Simulation summary

Task: estimate the PBE result for Si.
Answer: theoretical width of the largest electronic gap close to E_F 0.588 eV and theoretical gap between the highest occupied and lowest unoccupied levels 0.588 eV
Experimentally, it has a band gap of 1.12 eV (adamantine, 300 K).

Task: estimate the HSE06@PBE result for monoclinic NbSeSBr2 [#12].
Answer: theoretical width of the largest electronic gap close to E_F 1.554 eV and theoretical gap between the highest occupied and lowest unoccupied levels 1.554 eV

Q: What does HSE06@PBE give for a neutral O vacancy defect (Vac_O) (site 5 of 6) in rhombohedral Zn3InGaO6 [#160] (periodic cell with 33 atoms)?
A: The theoretical width of the largest electronic gap close to E_F is 1.319 eV and the theoretical gap between the highest occupied and lowest unoccupied levels is 1.319 eV.
Experiment gives Zn3InGaO6 (amorphous) an optical gap of 2.95 eV (298 K, nominal target composition, film Zn content differs, Tauc plot).

Task: estimate the HSE06 result for a neutral In vacancy defect (Vac_In) in cubic InN [#216] (periodic cell with 32 atoms) (remark: doubtful: the moment doesn't fit the electron count, so bands are partly filled on this k-mesh).
Answer: theoretical width of the largest electronic gap close to E_F 0.479 eV, theoretical gap between the highest occupied and lowest unoccupied levels 0.000 eV, total spin magnetic moment of the cell 3.25 μ_B and highest spin moment of any atom 0.519 μ_B
When undoped InN (zincblende, F-43m) is measured, the band gap is 0.61 eV (direct).

Q: What does HSE06@PBE give for trigonal Cd4SSe3 [#156]?
A: The theoretical width of the largest electronic gap close to E_F is 1.445 eV and the theoretical gap between the highest occupied and lowest unoccupied levels is 1.445 eV.

Q: What does PBE0 give for hexagonal SiC [#186] (biaxially strained by +3.6% in the (0001) plane)?
A: The theoretical width of the largest electronic gap close to E_F is 3.628 eV and the theoretical gap between the highest occupied and lowest unoccupied levels is 3.628 eV.
In the lab, unstrained SiC (4H, P63mc) shows a band gap of 3.26 eV (below 5 K).

Task: estimate the PBE+D3(BJ) result for substitutional As on the Se site (As_Se) (site 2 of 2) in trigonal Al4TeSe2S [#156] (on 1 of 8 sublattice sites) (remark: doubtful).
Answer: theoretical width of the largest electronic gap close to E_F 0.699 eV

Task: estimate the HSEsol result for substitutional F on the O site (F_O) (1-fold site) in tetragonal PbTi2SnO6 [#99] (16.7% F doping) (remark: doubtful).
Answer: theoretical width of the largest electronic gap close to E_F 1.465 eV

Q: What does PBE0@PBE give for GeSi5N8 [I-4]?
A: The theoretical width of the largest electronic gap close to E_F is 5.849 eV and the theoretical gap between the highest occupied and lowest unoccupied levels is 5.849 eV.

Q: What does mBJ give for a neutral S vacancy in AlPS4 [I-4] (30-atom cell)?
A: The theoretical width of the largest electronic gap close to E_F is 3.241 eV and the theoretical gap between the highest occupied and lowest unoccupied levels is 3.241 eV.

Q: What does PBEsol give for a neutral In vacancy defect (Vac_In) in monoclinic Cu3In2AlO6 [#12] (periodic cell with 36 atoms) (remark: doubtful)?
A: The theoretical width of the largest electronic gap close to E_F is 1.080 eV.

Task: estimate the HSE06 result for trigonal MgZn2O3 [#156].
Answer: theoretical width of the largest electronic gap close to E_F 2.984 eV and theoretical gap between the highest occupied and lowest unoccupied levels 2.984 eV
Experimentally, MgZn2O3 (alloy, P63mc) has a band gap of 3.99 eV (film, optical transmission).